Computed values

With r2SCAN+D3(BJ), we obtain for triclinic C9H6FeO8 [P-1] a V/N of 11.5 Å^3/atom. Experiment gives C9H6FeO8 (P-1) a volume of 11.81 Å³/atom (100 K, diffraction). With PET-MAD-S 1.6 (machine-learned potential), we obtain for monoclinic Hf2Pd3Au4 [C2/m] an incompressibility of 159 GPa. Calculations on tetragonal K2CP2 [I4/mmm] with DFT-HSE06 (remark: doubtful: it relaxed to a cell whose proportions differ from the given one's by over 8%) yield a V/N of 40.2 Å^3/atom. Calculations on cubic Cr2Ru [Fd-3m] (P = 3 GPa) with SCAN yield a density of electronic states g(E) within roughly 0.2 eV on either side of the Fermi level of 0.720 states/eV per atom. With MS-B86bl, we obtain for orthorhombic Ca4Au4AlCd [Pmmm] a density of electronic states g(E) within roughly 0.2 eV on either side of the Fermi level of 0.505 states/eV per atom. Calculations on monoclinic TiCr3C2N2 [C2/m] with DFT-r2SCAN yield a crystallographic density Dx of 6.158 g cm⁻³, an average nearest-neighbor distance of 2.035 Å, a unit-cell parameter a of 11.38 Å, a lattice parameter b of 2.776 Å, a lattice parameter c of 4.811 Å and an angle between the a and c axes of the conventional cell of 114.7 degrees. With HSE06+D3(BJ), we obtain for tetragonal TaNbSe [P4mm] a formation energy of -0.64 eV/atom. With SevenNet-l3i5+D3(BJ) (machine-learned potential), we obtain for B1 CdS ((110) biaxial strain, ε = -4.5%) a ΔE vs. the undeformed cell of 32.73 meV/atom and a ⟨σ∥⟩ (tension positive) of -6.011 GPa. With DFT-PBEsol, we obtain for Ce2CuRuSi2 [P-4m2] (-1.5% biaxial strain in the (001) plane) a net magnetic moment μ of 0.21 μB/atom. With r2SCAN+rVV10, we obtain for CF4 phase II ((001) biaxial strain, ε = +1%) a V/N of 12.1 Å^3/atom. Experiment gives unstrained CF4 (C2/c) a volume of 13.32 Å³/atom (diffraction). Calculations on rhombohedral TaW2Mo3Co7 [R3m] with DFT-r2SCAN yield a crystallographic density Dx of 12.29 g cm⁻³, an average nearest-neighbor distance of 2.488 Å, a unit-cell parameter a of 4.757 Å, a lattice parameter c of 25.84 Å and an average distance from the Ta site to its 14 nearest neighbors of 2.805 Å. With DFT-r2SCAN, we obtain for monoclinic Cd2Ru3O8 [C2/m] (remark: doubtful) a V/N of 12.1 Å^3/atom. With SevenNet-l3i5 (machine-learned potential), we obtain for trigonal Co3Ni5Sn4 [P3m1] an incompressibility of 134 GPa. Calculations on monoclinic MnS6F2 [C2/m] (AFM, alternating (010) planes) with r2SCAN+rVV10 yield a net magnetic moment μ of 0.00 μB/atom. Calculations on an atomically thin sheet of B2NAs with DFT-PBEsol yield an electron affinity of 4.04 eV. Calculations on C2CuN2Se2 [C2/m] with DFT (LDA) yield a net magnetic moment μ of 0.07 μB/atom. Calculations on monoclinic Cd6S4SeTe [Cm] with DFT-PBEsol (remark: doubtful: the gap is so narrow that the bands may be inverted) yield a directional harmonic mean hole mass ⟨1/mh*⟩⁻¹ of 0.199 mₑ. Calculations on hexagonal InAs [P-6m2] with TPSS yield a V/N of 22.6 Å^3/atom. As measured, InAs (F-43m) has a volume of 27.79 Å³/atom (diffraction). Calculations on orthorhombic FeMn2PtNi4 [Pmmm] with optB86b-vdW (remark: not the ground state) yield a density of electronic states g(E) within roughly 0.2 eV on either side of the Fermi level of 1.042 states/eV per atom, a DOS spin polarization near EF of -23.86 % and a largest atomic spin magnetic moment of 3.374 μB. With PBEsol+SOC, we obtain for tetragonal TaTiCo4Al2 [P4/mmm] a density of electronic states g(E) within roughly 0.2 eV on either side of the Fermi level of 0.572 states/eV per atom, a largest atomic spin magnetic moment of 0.762 μB and a magnitude of the largest atomic orbital magnetic moment of 0.029 μB. With MS2, we obtain for tetragonal Ti2NbAl5 [I4/mmm] a density of electronic states g(E) within roughly 0.2 eV on either side of the Fermi level of 0.585 states/eV per atom. With DFT-PBEsol, we obtain for tetragonal Sr2RhCdN [P4/mmm] a density of electronic states g(E) within roughly 0.2 eV on either side of the Fermi level of 0.395 states/eV per atom, a polycrystalline shear modulus in the Voigt-Reuss-Hill approximation of 36.23 GPa, an isotropic Young's modulus in the Voigt–Reuss–Hill (VRH) scheme of 92.32 GPa, an elastic stiffness constant C11 of 112.7 GPa, an elastic stiffness constant C12 of 13.47 GPa and an elastic stiffness constant C13 of 37.61 GPa. Calculations on tetragonal Ca2Cu6P5 [I4/mmm] ((001) biaxial strain, ε = -2.4%) with DFT-r2SCAN yield an out-of-plane strain normal to (001) of 2.248 %. Calculations on orthorhombic CsLiFeS2 [Cmme] (two-up, one-down spin sequence) with TASK yield a net magnetic moment μ of 0.27 μB/atom. With r2SCAN+rVV10, we obtain for triclinic C12H11Cl3CoN6 [P-1] (P = 3 GPa) a V/N of 10.0 Å^3/atom. When C12H11Cl3CoN6 (P-1) at ambient pressure is measured, the volume is 11.87 Å³/atom (100 K, diffraction). With SCAN+rVV10, we obtain for FeRhCu [P4/nmm] a density of electronic states g(E) within roughly 0.2 eV on either side of the Fermi level of 0.883 states/eV per atom, a DOS spin polarization near EF of -22.88 % and a largest atomic spin magnetic moment of 2.983 μB. With DFT-PBEsol, we obtain for tetragonal UNi5Si3 [P4/mmm] a DOS spin polarization near EF of 42.29 %, a polycrystalline shear modulus in the Voigt-Reuss-Hill approximation of 75.29 GPa, an isotropic Young's modulus in the Voigt–Reuss–Hill (VRH) scheme of 199.4 GPa, an elastic stiffness constant C11 of 302.7 GPa, an elastic stiffness constant C12 of 81.44 GPa and an elastic stiffness constant C13 of 170.9 GPa. With TPSS, we obtain for calcite-type FeBO3 (remark: doubtful) a me* of 2.48 mₑ. With DFT (LDA), we obtain for tetragonal Cs2MnF5 [P4/mmm] ((001) biaxial strain, ε = +1%) (remark: not the ground state) a V/N of 19.8 Å^3/atom. Calculations on monoclinic HfTiVSe6 [Cm] with r2SCAN+D3(BJ) yield a unit-cell parameter a of 13.66 Å, a lattice parameter b of 3.572 Å, a lattice parameter c of 8.691 Å, a crystallographic density Dx of 6.176 g cm⁻³, an average nearest-neighbor distance of 2.550 Å and an angle between the a and c axes of the conventional cell of 107.7 degrees. With DFT-r2SCAN, we obtain for tetragonal LiAgCrO4 [I-4] a calculated direct gap Eg,dir of 1.946 eV. With DFT-r2SCAN, we obtain for monoclinic Zr2CoRuSi2 [C2/m] a density of electronic states g(E) within roughly 0.2 eV on either side of the Fermi level of 0.496 states/eV per atom, a polycrystalline shear modulus in the Voigt-Reuss-Hill approximation of 106.9 GPa, an isotropic Young's modulus in the Voigt–Reuss–Hill (VRH) scheme of 270.1 GPa, a Hill-averaged Poisson ratio of 0.264, a polycrystalline longitudinal sound velocity of 6.814 km s⁻¹ and a polycrystalline shear wave velocity of 3.862 km s⁻¹.